## monoclinic MnO3Sb (C2/m)
PBE+U results
maximum site-projected spin moment: 4.110 μB

## olivine-type CoLiO4P, +3% strain along [010], no Poisson relaxation
DFT (PBE) results
maximum site-projected spin moment: 2.486 μB
strain energy per atom: 3.511 meV per atom
uniaxial stress (tension positive): 3.710 GPa
observed: unstrained CoLiO4P (olivine, Pnma): ordered moment = 3.35 μB (for Co)

## monoclinic Co2Cu3Li8O10 (Cm)
PBE+U results
maximum site-projected spin moment: 1.870 μB

## LiFeVF6 (P42nm)
PBE+U results
maximum site-projected spin moment: 3.790 μB

## rhombohedral BiO6Sc2Ti (R3)
DFT (PBE) results
maximum site-projected spin moment: 0.319 μB

## cubic F3NaNi (Pm-3m), at the lattice parameters of NiHgF3
hybrid DFT (HSE06) results
maximum site-projected spin moment: 1.822 μB
observed: unstrained F3NaNi (perovskite, Pnma): ordered moment = 2.2 μB (for Ni, neutron diffraction)

## cubic AlCr4CuS8 (F-43m), -1.5% biaxial strain parallel to (001)
DFT (r2SCAN) results
maximum site-projected spin moment: 2.740 μB
observed: unstrained AlCr4CuS8 (F-43m): ordered moment = 2.2 μB (for Cr, 2 K, powder neutron diffraction)

## rutile F2Mn
PW91 results
remark: not the ground state
maximum site-projected spin moment: 4.688 μB
observed: ordered moment = 4.98 μB (rutile, for Mn, extrapolated to 0 K)

## α-F3Fe, shear strain of +1.12% between the [11-20] and [1-100] directions
PBEsol+U results
maximum site-projected spin moment: 4.320 μB
strain energy per atom: 0.207 meV per atom
shear stress τ: 0.465 GPa
observed: unstrained F3Fe (rhombohedral, R-3c): ordered moment = 4.45 μB (for Fe, neutron diffraction)

## trigonal Cr2O7Rb2Sc2 (P-3m1)
PBE+U results
maximum site-projected spin moment: 2.570 μB

## Pb2FeNbO6 (Pmm2), spins alternating (100) planes
DFT (PBEsol) results
maximum site-projected spin moment: 3.771 μB
observed: PbFe0.5Nb0.5O3 (alloy, rhombohedral perovskite, R3): ordered moment = 2.55 μB (polycrystal, for Fe, 4.2 K, neutron diffraction)

## orthorhombic FeGeSi (Ima2), ferromagnetic (100) sheets with alternating magnetization
DFT (PBEsol) results
maximum site-projected spin moment: 0.000 μB
relative energy vs. the run started from ferromagnetic order: 72.22 meV per Fe atom

## cubic Ag2MnSn (Fm-3m)
DFT (PBE) results
maximum site-projected spin moment: 3.936 μB

## CoHfO3 (R3c)
DFT (PBE) results
maximum site-projected spin moment: 2.455 μB

## monoclinic Ca2Ni9O13 (C2/m)
DFT (r2SCAN) results
maximum site-projected spin moment: 1.580 μB

## B2 MnPd (Pm-3m), +0.5% biaxial strain parallel to (001)
DFT (PBEsol) results
remark: doubtful: the cells may differ in a second way, such as a distortion that only some of them made, so their differences needn't come from the stated change
maximum site-projected spin moment: 3.753 μB
observed: unstrained MnPd (CuAuI type, P4/mmm): ordered moment = 4.4 μB (for Mn, 298 K, neutron diffraction)

## orthorhombic B2MnNi2O6 (Pnnm)
DFT (r2SCAN) results
maximum site-projected spin moment: 4.540 μB

## tetragonal O7Pb3Ru2 (I4/mmm)
DFT (PBE) results
remark: doubtful
maximum site-projected spin moment: 0.496 μB

## 1T-VCl2 (P-3m1)
LDA (VWN) results
remark: not the ground state
maximum site-projected spin moment: 2.562 μB

## monoclinic CrKLaO3 (C2), +0.8% biaxial strain parallel to (001)
DFT (PBEsol) results
maximum site-projected spin moment: 2.467 μB
strain energy per atom: 1.190 meV per atom
mean in-plane normal stress in the tension-positive convention: 1.652 GPa

## NaInV2O6 (C2/c)
PBE+U results
maximum site-projected spin moment: 0.000 μB

## orthorhombic Bi2Eu2Pb (Ibam)
PBE+U results
maximum site-projected spin moment: 6.760 μB

## monoclinic Ga7Ni4Zn2 (C2/m)
DFT (PBE) results
maximum site-projected spin moment: 0.000 μB

## BrCrO, 2D slab
DFT (PBEsol) results
maximum site-projected spin moment: 2.394 μB

## SbCoO3 (R3)
DFT (PBE) results
maximum site-projected spin moment: 2.314 μB

## tetragonal Cs5FeNi2O6 (I-42d)
PBE+U results
maximum site-projected spin moment: 4.100 μB

## hexagonal CsI3V (P6_3/mmc), ferromagnetic (0001) sheets with alternating magnetization
DFT (r2SCAN) results
maximum site-projected spin moment: 2.630 μB
energy relative to the ferromagnetically initialized configuration: -69.37 meV per V atom
observed: CsI3V (CsNiCl3 type, P63/mmc): ordered moment = 1.64 μB (for V, neutron diffraction)

## orthorhombic BaF4Mn (Cmc2_1), in the ferromagnetic phase
DFT (r2SCAN) results
maximum site-projected spin moment: 4.610 μB
observed: BaF4Mn (Cmc21): ordered moment = 4.8 μB (for Mn, neutron diffraction)

## tetragonal CdCl4Cu (I-4)
PBE+U results
maximum site-projected spin moment: 0.557 μB

## TaFeGe (Pnma)
DFT (PBE) results
maximum site-projected spin moment: 0.000 μB

## Sr2MnFeO6 (P4/mmm)
DFT (PBEsol) results
maximum site-projected spin moment: 2.791 μB

## V2MoReSeS7, sheet
HSEsol results
maximum site-projected spin moment: 0.726 μB